{"compound": "Ge2Mg3O8Zn", "space_group": "Cm, monoclinic", "method": "PBEsol", "static k value": 19.5}
{"compound": "SSe3Ta4Zr4", "space_group": "I4mm, tetragonal", "system": "on the lattice of Ti4Ta4Se3S", "method": "HSEsol", "computed E_g [eV]": 0.00}
{"compound": "wurtsalt N2ZnZr", "system": "at 10 GPa", "method": "r2SCAN", "ΔV/V_0 [%]": -4.589}
{"compound": "CsRbBr2", "space_group": "P-6m2", "system": "1 + 1 superlattice", "method": "PBEsol", "computed E_g [eV]": 3.93}
{"compound": "CdHgTe4Zn2", "space_group": "P-4m2, tetragonal", "method": "HSE06", "computed direct band gap [eV]": 1.297}
{"compound": "ZrTaNb2", "space_group": "Fm-3m", "method": "r2SCAN", "bulk modulus B [GPa]": 156}
{"compound": "Ga2Te3", "space_group": "Cc", "method": "PET-OMAD-S (machine-learned potential)", "remark": "without LO-TO splitting", "highest-frequency Γ mode without LO–TO splitting [cm⁻¹]": 232}
{"compound": "AlInO2", "space_group": "I4mm, tetragonal", "system": "+2% uniaxial strain along [110]", "method": "PBEsol", "total energy per atom referenced to zero strain [meV per atom]": 4.908, "uniaxial stress (+ tensile, − compressive) [GPa]": 5.102}
{"compound": "tin monophosphide (SnP)", "space_group": "R3m, rhombohedral", "method": "r²SCAN+rVV10", "remark": "without LO-TO splitting", "highest-frequency Γ mode without LO–TO splitting [cm⁻¹]": 316}
{"compound": "Ag2AuMg3Pd6", "space_group": "C2/m, monoclinic", "system": "+1.6% biaxial strain in the (001) plane", "method": "HSE06", "density of electronic states g(E) within roughly 0.4 eV on either side of the Fermi level [states/eV per atom]": 0.214, "total energy per atom referenced to zero strain [meV per atom]": 5.675, "average in-plane normal stress (+ tensile, − compressive) [GPa]": 3.412}
{"compound": "Ba3NiO4", "space_group": "R-3c, rhombohedral", "system": "+1.2% uniaxial strain along [11-20]", "method": "r2SCAN", "lowest optical phonon frequency at Γ (imaginary shown as negative) [cm⁻¹]": -413.5}
{"compound": "HfGeS2", "space_group": "R-3m", "system": "on the lattice of HfSnS2", "method": "r²SCAN+SOC", "density of electronic states g(E) within roughly 0.2 eV on either side of the Fermi level [states/eV per atom]": 0.454, "average v_F [10⁵ m/s]": 6.349}
{"compound": "CrSe8V3", "space_group": "P-3m1, trigonal", "method": "rVV10", "remark": "doubtful", "volume per atom [Å^3/atom]": 20.8}
{"compound": "antiperovskite InNSc3", "space_group": "Pm-3m, cubic", "system": "-3.6% uniaxial strain along [110]", "method": "optB88-vdW", "density of electronic states g(E) within roughly 0.2 eV on either side of the Fermi level [states/eV per atom]": 0.474, "total energy per atom referenced to zero strain [meV per atom]": 15.59, "uniaxial stress (+ tensile, − compressive) [GPa]": -7.978}
{"compound": "HgP4Sn2Zn", "space_group": "I-4, tetragonal", "method": "PBEsol", "remark": "without LO-TO splitting", "highest-frequency Γ mode without LO–TO splitting [cm⁻¹]": 346}
{"compound": "LiS2Sm", "space_group": "R-3m, rhombohedral", "system": "+2.25% shear strain between [0001] and [11-20]", "method": "SevenNet-0 (machine-learned potential)", "total energy per atom referenced to zero strain [meV per atom]": 0.387, "shear stress component [GPa]": 0.265}
{"compound": "BeMn4Se2Te3", "space_group": "Cm, monoclinic", "system": "on the lattice of BeCd4Se2Te3", "method": "HSE06", "maximum local spin moment [Bohr magnetons]": 4.702}
{"compound": "CuPdZr2", "space_group": "P4/mmm, tetragonal", "method": "MACE-MPA-0 (machine-learned potential)", "volume per atom [Å^3/atom]": 18.2}
{"compound": "Cl2LiO4Sb3", "space_group": "Amm2, orthorhombic", "method": "PBEsol", "remark": "without LO-TO splitting", "highest-frequency Γ mode without LO–TO splitting [cm⁻¹]": 560}
{"compound": "GaNZr2", "space_group": "P63/mmc, hexagonal", "method": "r2SCAN", "bulk resistivity at room temperature [uOhm cm]": 29.4}
{"compound": "Gd2Si2O7", "space_group": "C2/m", "system": "+0.75% biaxial strain in the (100) plane", "method": "r2SCAN", "lowest optical phonon frequency at Γ (imaginary shown as negative) [cm⁻¹]": 76.51}
{"compound": "AlBN2", "space_group": "Pmn21, orthorhombic", "system": "at 12 GPa", "method": "HSE06", "computed E_g [eV]": 5.71}
{"compound": "LiNbO3-type lithium metatantalate", "method": "r2SCAN", "volume per atom [Å^3/atom]": 10.5, "measured": "volume 10.56 Å³/atom (diffraction)"}
{"compound": "lanthanum orthoantimonate (LaSbO4)", "space_group": "I41/a, tetragonal", "method": "AM05", "remark": "doubtful: it includes the strain energy of another functional's geometry", "E_form [eV/atom]": -2.19}
{"compound": "AgEuFSe", "space_group": "P4/nmm, tetragonal", "system": "+2% uniaxial strain along [110]", "method": "r2SCAN", "remark": "without LO-TO splitting", "highest-frequency Γ mode without LO–TO splitting [cm⁻¹]": 281}
{"compound": "ZrV2N3", "space_group": "P4/mmm", "method": "r2SCAN", "net spin moment [μB/atom]": 0.58}
{"compound": "AgI2Li4N", "space_group": "Immm, orthorhombic", "method": "PET-MAD-S 1.6 (machine-learned potential)", "remark": "without LO-TO splitting", "highest-frequency Γ mode without LO–TO splitting [cm⁻¹]": 605}
{"compound": "LiCaP", "space_group": "P-6m2", "method": "r2SCAN", "remark": "doubtful: two programs disagree under PBEsol", "mean phonon thermal conductivity κ_ph at a temperature of 300 K [W m⁻¹ K⁻¹]": 4.097, "κ_ph(300 K) perpendicular to the c axis [W m⁻¹ K⁻¹]": 3.292, "lattice contribution to the c-axis thermal conductivity at 300 K [W m⁻¹ K⁻¹]": 5.707, "orientation-averaged phonon thermal conductivity at 300 K for isotopically pure material [W m⁻¹ K⁻¹]": 4.148}
{"compound": "BiKLi2S4", "space_group": "I-42m, tetragonal", "method": "HSE06", "computed E_g [eV]": 2.22}
{"compound": "GeSi2Sn2", "space_group": "R-3m, rhombohedral", "system": "+1.6% biaxial strain in the (0001) plane", "method": "HSE06", "volume per atom [Å^3/atom]": 26.8}
{"compound": "GaSc2Zr", "space_group": "Pmm2, orthorhombic", "method": "r2SCAN", "volume per atom [Å^3/atom]": 21.2}
{"compound": "Ga2SeTe", "space_group": "P-6m2, hexagonal", "system": "-2.4% uniaxial strain along [11-20]", "method": "HSE06+D3", "lattice parameter c [Å]": 16.80, "theoretical density [g/cm^3]": 5.224, "average nearest-neighbor distance ⟨d_NN⟩ [Å]": 2.498, "minimum first-shell coordination distance d_min of Se [Å]": 2.489, "distance from Se to its farthest first-shell neighbor [Å]": 2.514, "average lateral strain [%]": 0.645}